Compound & Space group & System & Functional & Remark & Result & experiment \\
\hline
ordered Hf$_{0.25}$Zr$_{0.75}$N & #187 & - & r2SCAN & - & volume per atom 11.9 Å3/atom & - \\
MnFe2PdB2 & Cmm2 & +2% biaxial strain in the (100) plane & PBEsol & - & length of lattice vector a 4.231 Å; lattice parameter b 7.495 Å; c lattice constant 7.335 Å; crystallographic density D$_x$ 8.415 g cm⁻³; mean nearest-neighbour distance 2.185 Å; minimum distance from Fe to its nearest neighbors 2.114 Å & - \\
NiFe & #12 & biaxial ε$_∥$ = +0.75%, (100) plane & LDA & - & magnetic moment 1.63 μB per atom & unstrained NiFe (alloy, Fm-3m): saturation moment per atom = 1.64 μB (magnetic induction) \\
LaScAl$_2$O$_6$ & #14 & - & SevenNet-0+D3(BJ) (machine-learned potential) & - & volume per atom 12.2 Å3/atom & - \\
T2-Ta$_5$B$_2$Si & - & - & PET-OMat-S (machine-learned potential) & - & lowest optical-branch frequency at the BZ center (negative for an imaginary mode) 126.0 cm⁻¹ & - \\
LiRuGa$_2$ & #225 & - & PBE & - & B$_0$ 116 GPa & - \\
β-trisilicon tetranitride & - & relaxed from P63 & PET-OMat-S (machine-learned potential) & - & elastic stiffness constant C$_{44}$ 95.03 GPa; energy difference ΔE with respect to the P63/m phase 0.00 meV per atom & C44 = 124 GPa (β) \\
PbGeMo$_2$Te$_6$ & #146 & biaxial ε$_∥$ = +2%, (0001) plane & rev-vdW-DF2 & - & (0001) out-of-plane strain -2.806 % & - \\
Mn$_2$NiAgSb$_2$ & #160 & - & PET-OMat-S (machine-learned potential) & without LO-TO splitting & ω$_{max}$(Γ) 226 cm⁻¹ & - \\
Hg$_2$Mg$_4$Se$_3$Te$_3$ & #156 & - & PBEsol & - & volume per atom 30.3 Å3/atom & - \\
potassium fluoride (KF) & #225 & [001] axis strained by +2%, remaining dimensions unchanged & PBEsol & - & E$_{strained}$ − E$_{unstrained}$ 1.049 meV per atom; uniaxial stress (+ tensile, − compressive) 1.240 GPa & - \\
GeSi2O6 & C2 & -0.8% uniaxial strain along [001] & PBE & - & conduction-band effective mass 0.54 m₀ & - \\
Mg$_3$CdZn$_2$O$_6$ & #156 & under uniaxial strain of -0.5% in the [11-20] direction & SevenNet-l3i5 (machine-learned potential) & - & volume per atom 13.0 Å3/atom & - \\
ordered In$_{0.5}$Ga$_{0.5}$P & #156 & under uniaxial strain of +3% in the [11-20] direction & PET-OMat-S (machine-learned potential) & - & E$_{strained}$ − E$_{unstrained}$ 5.998 meV per atom; uniaxial stress (+ tensile, − compressive) 2.680 GPa & - \\
AgIn & P4/mmm & +2.4% biaxial strain in the (001) plane & LDA & doubtful & E$_{strained}$ − E$_{unstrained}$ 7.623 meV per atom & - \\
cubic double perovskite CdO6Sr2W & - & at 2 GPa & PBE & - & volume per atom 14.2 Å3/atom & - \\
Al6N5P & Cm & -3% biaxial strain in the (001) plane & WC & - & calculated direct gap E$_g$,dir 0.343 eV & - \\
L12 AuCu$_3$ & - & - & LDA & - & heat of formation -0.05 eV atom⁻¹ & formation enthalpy = -28.45 kJ/mol (quoted from Orr) \\
RuCo$_2$Ni$_2$Si$_{10}$ & #160 & under uniaxial strain of -1.5% in the [1-100] direction & PBEsol & - & volume per atom 13.0 Å3/atom & - \\
Sn8S2Se5Te & Pm & - & PBE & - & calculated energy gap 0.55 eV & - \\
Sn$_2$Zn$_2$S$_3$Se & #156 & - & GW (G₀W₀@PBE) & - & calculated energy gap 1.25 eV & - \\
Sc$_2$ZrAs$_2$Se$_2$ & #47 & biaxial ε$_∥$ = -1%, (001) plane & LDA & - & volume per atom 20.8 Å3/atom & - \\
SnGe$_5$Te$_6$ & #6 & - & PET-MAD-S 1.6 (machine-learned potential) & - & volume per atom 28.9 Å3/atom & - \\
Sc$_2$InGaO$_6$ & #187 & - & SevenNet-0 (machine-learned potential) & - & lowest optical-branch frequency at the BZ center (negative for an imaginary mode) -115.0 cm⁻¹ & - \\